Calculated properties

TiSn3SSe7 in Pm, -2.4% biaxial strain in the (001) plane by r2SCAN+rVV10 -> mean atomic volume 24 A^3/atom
orthorhombic SbPOCl8 in Pnma, at a pressure of 0.5 GPa by PET-OMat-S+D3(BJ) (machine-learned potential) -> mean atomic volume 25 A^3/atom; vs measured: SbPOCl8 (Pnma) at ambient pressure: volume 26.86 Å³/atom (diffraction)
SnTiBr6 in Fm-3m by rSCAN -> mean atomic volume 40 A^3/atom
trigonal Hf2NbSe3Te3 in P3m1 by rev-vdW-DF2 -> mean atomic volume 26 A^3/atom
trigonal Y2Pt3PdAl2 intermetallic in P3m1, -0.5% uniaxial strain parallel to [0001] by r²SCAN -> mean atomic volume 19 A^3/atom
trigonal CdHg5S2Te4 in P3m1 by Stillinger-Weber (force field) -> mean atomic volume 31 A^3/atom
Na2AgTl3S6 in C2/m, +0.75% biaxial strain in the (001) plane by HSE -> mean atomic volume 22 A^3/atom
cubic BaZrF6 (barium zirconium fluoride) in Fm-3m, under biaxial strain of -1.5% in the (110) plane by GGA-PBEsol -> mean atomic volume 24 A^3/atom; vs measured: unstrained BaZrF6 (Cmme): volume 15.02 Å³/atom (293 K, diffraction)
orthorhombic Ag5Au2SnSb (silver gold tin antimonide) in Imm2 by PET-OMat-S (machine-learned potential) -> mean atomic volume 20 A^3/atom
CoAgCu3 in R3m, -1% biaxial strain in the (0001) plane by BEEF-vdW -> mean atomic volume 13 A^3/atom
cubic RhRu7 intermetallic in Fm-3m by GGA-PBEsol -> mean atomic volume 13 A^3/atom
MgAuF5 in P-1 by HSE -> mean atomic volume 14 A^3/atom